DFT results

## Ga4PAsSb2 (Pm)
PBEsol results
volume: 25.0 Å³ per atom

## NaAsF4 (R-3m)
HSE06@PBE results
calculated direct gap E_g,dir: 5.366 eV

## Zn3Mg3SSe5 (Cm), +1.5% biaxial strain parallel to (001)
PBE results
calculated band-gap energy: 1.46 eV

## ZnMgFeH6 (F-43m)
PBE results
formation enthalpy: -0.11 eV atom⁻¹

## Pt2Na (Fd-3m), in the unit cell of NaAg2
vdW-DF-cx results
calculated band-gap energy: 0.00 eV

## Cu3YTe3 (R-3)
SevenNet-0 (machine-learned potential) results
formation enthalpy: -0.54 eV atom⁻¹

## SiC (P3m1)
PBEsol results
ε(0): 10.5
lab value: SiC (wurtzite, P63mc): static permittivity = 10 (298 K)

## Ti2ZrPb3O9 (Cmm2), uniaxial [010] strain of +3.6%
PBE results
unit-cell edge length a: 5.613 Å
cell parameter along the b axis: 17.32 Å
length of lattice vector c: 4.339 Å
mass density: 7.498 g cm⁻³
average nearest-neighbor distance: 2.033 Å
shortest O nearest-neighbour distance: 1.750 Å

## EuK3RbBr6 (R-3c)
PBE+U results
unit-cell edge length a: 13.31 Å
length of lattice vector c: 16.59 Å

## TiGe3O8 (C2/m), in the unit cell of TiSi3O8
PBE results
average nearest-neighbor distance: 1.837 Å
avg. NN distance at the Ge site (6 neighbors): 1.839 Å

## Ni2IrGeSi2 (Pm)
SCAN results
calculated band-gap energy: 0.00 eV

## VIr3O6 (R3)
PBE results
formation enthalpy: -0.91 eV atom⁻¹

## NbVTa2O10 (Amm2), P = 5 GPa
PBE results
unit-cell edge length a: 6.940 Å
cell parameter along the b axis: 6.975 Å
length of lattice vector c: 9.116 Å
mass density: 5.011 g cm⁻³
average nearest-neighbor distance: 1.815 Å
shortest Ta nearest-neighbour distance: 1.851 Å

## SnPbAs2 (R3m)
PBE results
volume: 35.9 Å³ per atom

## Sn3C2Ge (I-4m2)
LDA results
remark: without LO-TO splitting
highest-frequency Γ mode without LO–TO splitting: 565 cm⁻¹

## ZrHfN2O (Cm), +1.5% biaxial strain parallel to (010)
mBJ results
calculated band-gap energy: 2.60 eV

## Si2N2O (Cmc2_1), +3% (001) biaxial strain, out-of-plane dimension fixed
HSE06@PBE results
calculated direct gap E_g,dir: 6.005 eV

## Ba2SrTi3O9 (Amm2)
r²SCAN results
formation enthalpy: -3.47 eV atom⁻¹

## beta-Ge3N4 (P63/m)
PBE results
formation enthalpy: -0.03 eV atom⁻¹
lab value: Ge3N4 (phase not stated): formation enthalpy = -65.3 kJ/mol (298 K)

## AgCrZrS4 (P2/m)
PBEsol results
mass density: 4.633 g cm⁻³
average nearest-neighbor distance: 2.458 Å
unit-cell edge length a: 6.028 Å
cell parameter along the b axis: 3.549 Å
length of lattice vector c: 6.358 Å
conventional unit cell angle β: 91.33 deg

## HgCd2SSe2 (I-4m2)
revPBE+D3(BJ) results
remark: doubtful: the gap is so narrow that the bands may be inverted
electron effective mass m*: 0.03 mₑ

## rock-salt CdO
PBE results
speed of sound (longitudinal, polycrystalline): 4.872 km/s
transverse sound velocity v_t of the polycrystalline aggregate: 2.364 km/s
Debye temperature from elastic wave velocities: 330.8 K
lab value: Debye temperature = 255 K (NaCl structure, diffraction, neutral-atom scattering factors, X-ray Debye-Waller factors)

## Sn5Li13 (P-3m1), P = 9 GPa
PBEsol results
DOS within ~0.4 eV of E_F: 0.164 states/eV per atom

## Ti2ZrHfO8 (Cm), [010]–[100] shear strain: +1.12%
PET-MAD-S 1.6 (machine-learned potential) results
strain energy: 0.050 meV per atom
tangential stress: 0.348 GPa

## TiHfPb2O6 (P4/mmm)
PBEsol results
formation enthalpy: -2.51 eV atom⁻¹

## MoWSe4, freestanding sheet, +1.6% in-plane biaxial strain
r²SCAN results
E_vac − E_VBM: 5.51 eV

## FeZr2 (I4/mcm)
LDA results
DOS within ~0.2 eV of E_F: 1.008 states/eV per atom

## 2H-WSe2
rev-vdW-DF2 results
K_0: 50 GPa
lab value: bulk modulus = 72 GPa

## Sn2Ge3 (Cm), +2.25% biaxial strain in the (001) plane, other dimensions held
LDA results
DOS within ~0.2 eV of E_F: 0.082 states/eV per atom

## Zn2BVO6 (R3)
PBEsol results
electron effective mass m*: 1.57 mₑ

## MoTiSr2S6 (I4/m)
PW91 results
DOS within ~0.2 eV of E_F: 0.443 states/eV per atom
spin polarization near the Fermi level: 30.14 %
largest on-site spin moment: 0.827 μB

## Sn6Mn6Mg (P6/mmm), moments aligned ferromagnetically
PBE results
DOS within ~0.4 eV of E_F: 0.607 states/eV per atom
spin polarization near the Fermi level: -29.31 %
largest on-site spin moment: 2.452 μB
lab value: Sn6Mn6Mg (P6/mmm): ordered moment = 2.29 μB (single crystal, for Mn, 5 K, single-crystal neutron diffraction)